DFT results

| Formula | Symmetry | Case | Theory | Remark | Result | experiment |
|---|---|---|---|---|---|---|
| BaAgSn<sub>6</sub> | P4/mmm | - | r²SCAN | - | E<sub>form</sub> -0.1 eV/atom | - |
| BeAu<sub>2</sub>SiTeSe<sub>3</sub> | P1 | - | HSE | doubtful: it includes the strain energy of another functional's geometry | E<sub>form</sub> -0.3 eV/atom | - |
| ordered InGaS<sub>0.5</sub>Te<sub>2.5</sub> | Cm | under biaxial strain of +1.5% in the (100) plane | r²SCAN | - | total energy per atom referenced to zero strain 2.581 meV per atom; mean in-plane stress σ<sub>∥</sub> (positive = tensile) 0.861 GPa | - |
| CaLaFe<sub>4</sub>Pb<sub>4</sub> | P4/mmm | - | HSE | - | volume 25 Å^3/atom | - |
| MnFe<sub>5</sub>Ga<sub>2</sub> | I4/mmm | - | GGA-PBEsol | - | calculated energy gap 0.0 eV | - |
| SiO2 | P212121 | -1% biaxial strain in the (010) plane | GGA-PBEsol | - | effective mass of electrons 0.54 mₑ | SiO2 (amorphous): electron mass 0.5 m_e (film, tunnelling effective mass, thermally grown thin oxide, Fowler-Nordheim tunnelling) |
| ordered GaSn<sub>0.5</sub>Ge<sub>0.5</sub>SbTe<sub>4</sub> | Pm | - | rev-vdW-DF2 | - | volume 30 Å^3/atom | - |
| CrPt<sub>4</sub>Ag<sub>3</sub> | I4/mmm | - | MACE-MPA-0 (machine-learned potential) | - | volume 16 Å^3/atom | - |
| ZrCu<sub>2</sub>Sn | P6<sub>3</sub>/mmc | biaxially strained by -3.6% in the (0001) plane, cell otherwise fixed | GGA-PBEsol | - | calculated energy gap 0.0 eV | - |
| AgHg<sub>2</sub>InSe<sub>2</sub>S<sub>2</sub> | Cm | - | r²SCAN | - | volume 27 Å^3/atom | - |
| ScCo<sub>2</sub>C | P6<sub>2</sub>22 | +2.4% uniaxial deformation along [1-100] | SevenNet-0 (machine-learned potential) | - | volume 12 Å^3/atom | - |
| TiSe<sub>2</sub> | P6<sub>3</sub>mc | under biaxial strain of -1% in the (0001) plane | rev-vdW-DF2 | - | calculated energy gap 0.0 eV | unstrained TiSe2 (1T, normal state (1x1x1), P-3m1): band gap 0.08 eV (300 K, ARPES) |